How well do first-principles methods describe CeVO4 (P21/c)?

Volume
- lab: 13.61 Å³/atom (diffraction)
- calculated, r²SCAN: 11.95 Å³/atom